Simulation summary

PBEsol gives a freestanding sheet of ordered HfTe0.5Se0.5S (both in-plane lattice constants changed by +1.5%) an ionization potential of 5.57 eV.

As measured, Mo (Im-3m) has a bulk modulus of 261 GPa (293 K). LDA gives cubic Mo (No. 229) a B<sub>0</sub> of 295 GPa.

rev-vdW-DF2 predicts that WMo3Se8 (P-6m2) has a hole effective mass (harmonic mean over directions) of 1.035 m0.

r²SCAN gives HfWO5 (Pmm2) a theoretical bandgap energy of 1.40 eV.

PET-OMat-S+D3(BJ) (machine-learned potential) predicts that rhombohedral CdCl<sub>2</sub> (No. 166) (-0.75% uniaxial strain along [1-100]) (remark: without LO-TO splitting) has a highest Γ-point phonon frequency of 221 cm^-1.

As measured, unstrained Co2Al5 (P63/mmc) has a volume of 13.67 Å³/atom (diffraction). PET-MAD-S 1.6 (machine-learned potential) predicts that hexagonal Co<sub>2</sub>Al<sub>5</sub> (No. 194) (+1.6% biaxial strain in the (0001) plane) has a V/N of 13.8 Å³ per atom.

r²SCAN gives Al4As3P (P-43m) a hole effective mass (harmonic mean over directions) of 0.287 m0, a modulus of rigidity (Hill average) of 46.43 GPa, an aggregate Young's modulus Y (VRH) of 116.7 GPa, a C<sub>11</sub> of 122.0 GPa and a C<sub>12</sub> of 58.69 GPa.

PBE predicts that tetragonal MoWO<sub>5</sub> (No. 107) has a V/N of 18.0 Å³ per atom.

PET-OMAD-S (machine-learned potential) predicts that tetragonal Bi<sub>2</sub>O<sub>2</sub>Se (No. 139) (+3.6% biaxial strain in the (110) plane, other dimensions held) has a strain energy E<sub>s</sub> of 25.21 meV per atom and an average in-plane stress (tensile positive) of 5.635 GPa.

r²SCAN predicts that tetragonal ordered GaP<sub>0.5</sub>As<sub>0.5</sub> (No. 115) (+1% biaxial strain in the (100) plane, other dimensions held) has a static dielectric constant κ of 12.7.

PBE+D3(BJ) predicts that tetragonal Zn<sub>2</sub>Cd<sub>3</sub>Sn<sub>3</sub>O<sub>8</sub> (No. 99) (at 1 GPa) has a ΔV/V<sub>0</sub> of -3.937 %.

MACE-MPA-0 (machine-learned potential) gives AuCuGa2O4 (P-6m2) a heat of formation of -1.37 eV/atom.

PBE gives tetragonal SrPbSnTiO<sub>6</sub> (No. 82) (-1.5% biaxial strain in the (100) plane) (remark: doubtful) an effective mass of electrons of 0.68 m0.

SevenNet-l3i5 (machine-learned potential) gives tetragonal Zr<sub>4</sub>CrN<sub>5</sub> (No. 87) (remark: without LO-TO splitting) a highest Γ-point phonon frequency of 493 cm^-1.

optB88-vdW gives tetragonal Li<sub>5</sub>AgO<sub>2</sub>S (No. 123) (+0.75% uniaxial strain along [100]) a V/N of 13.7 Å³ per atom.

PBEsol gives L12 Pt<sub>3</sub>Zn a heat of formation of -0.32 eV/atom.